{"compound": "KScCd₂F₈", "space_group": "Cm", "method": "DFT (PBE)", "theoretical band gap [eV]": 3.62}
{"compound": "Fe₉Au₂Zn", "space_group": "Pmmm", "method": "DFT (PBE)", "largest single-site spin moment (m_max) [μB]": 2.750}
{"compound": "monoclinic cobalt monogermanide", "system": "under biaxial strain of +1.2% in the (001) plane", "method": "DFT (PBEsol)", "maximum first-shell bond length around germanium [Å]": 2.521, "strain along the (001) plane normal [%]": -0.741}
{"compound": "CuInO3", "space_group": "R3m", "method": "DFT (LDA)", "theoretical band gap [eV]": 0.00}
{"compound": "rock-salt YSe", "space_group": "Fm-3m", "system": "-1% biaxial strain in the (001) plane", "method": "DFT (PBE)", "cell volume per atom [Å³/atom]": 23.6, "experimental value": "unstrained YSe (Fm-3m): volume = 23.76 Å³/atom (diffraction)"}
{"compound": "SnVH₃", "space_group": "Cmcm", "method": "DFT (PBE)", "net spin moment [μ_B/atom]": 0.31}
{"compound": "wurtzite MgTe", "space_group": "P63mc", "system": "at 6 GPa", "method": "GW (G0W0@LDA)", "theoretical band gap [eV]": 4.10, "experimental value": "MgTe (β, wurtzite, P63mc) at ambient pressure: band gap = 3.49 eV (direct)"}
{"compound": "GaBO₂Se", "space_group": "Cc", "system": "keeping the GaBO₂Te lattice", "method": "HSE06@PBE", "theoretical band gap [eV]": 1.60}
{"compound": "NaCl-type tin monosulfide", "method": "DFT (PBE)", "longitudinal wave velocity of the polycrystalline aggregate [km s⁻¹]": 4.387, "isotropic aggregate V_S [km s⁻¹]": 2.499, "Debye temperature from elastic wave velocities [K]": 283.5, "experimental value": "SnS (Pnma): longitudinal speed of sound = 3715 m/s (ultrasonic pulse echo), transverse speed of sound = 1701 m/s (ultrasonic pulse echo), Debye temperature = 198 K (from elastic constants, ultrasonic pulse echo)"}
{"compound": "vanadium nitride (VN)", "space_group": "Fm3̄m", "method": "DFT (PBEsol)", "electronic density of states at the Fermi level N(E_F) [states/eV per atom]": 0.854, "mean Fermi velocity ⟨v_F⟩ [10⁵ m/s]": 4.595, "G_VRH [GPa]": 178.4, "polycrystalline Young's modulus (Hill) [GPa]": 456.6, "C11 [GPa]": 696.6, "C12 [GPa]": 170.1, "experimental value": "shear modulus = 159 GPa (isotropic average), Young's modulus = 380 GPa (cubic, 298 K); VN (Fm-3m): C11 = 533 GPa (film, line-focus acoustic microscopy); VN (cubic, Fm-3m): C12 = 121 GPa (epitaxial single-crystal film on MgO(001), 1.2 um thick, SAW velocity directional variation)"}
{"compound": "Ge₂Si", "space_group": "P3m1", "system": "-0.75% [112̄0] uniaxial strain", "method": "DFT (PBEsol)", "mean transverse normal strain [%]": 0.155}
{"compound": "β-tridymite SiO2", "space_group": "P63/mmc", "system": "-2% biaxial strain in the (11-20) plane", "method": "PBE+D3(BJ)", "energy difference ΔE with respect to the unstrained lattice [meV per atom]": 9.079, "average in-plane normal stress (+ tensile, − compressive) [GPa]": -4.153}
{"compound": "iridium oxide (IrO₂)", "space_group": "P4₂/mnm", "method": "DFT (PBE)", "electronic density of states near the Fermi level (within about 0.2 eV) [states/eV per atom]": 0.469}
{"compound": "YPb₂TaO₆", "space_group": "Amm2", "system": "+4.5% [010] uniaxial strain", "method": "r2SCAN+rVV10", "m_e* [m_0]": 0.44}
{"compound": "platinum (Pt)", "space_group": "Fm3̄m", "method": "AM05", "electronic density of states at the Fermi level N(E_F) [states/eV per atom]": 1.951, "mean Fermi velocity ⟨v_F⟩ [10⁵ m/s]": 4.256, "C11 [GPa]": 348.8, "C12 [GPa]": 257.7, "experimental value": "C11 = 346 GPa (single crystal), C12 = 251 GPa (fcc)"}
{"compound": "PtNi₂", "space_group": "I4/mmm", "system": "keeping the FeNi₂ lattice", "method": "DFT (PBEsol)", "electronic density of states near the Fermi level (within about 0.2 eV) [states/eV per atom]": 1.480, "mean Fermi velocity ⟨v_F⟩ [10⁵ m/s]": 3.141, "spin polarisation of the electronic states near the Fermi level [%]": -56.65, "largest single-site spin moment (m_max) [μB]": 0.618}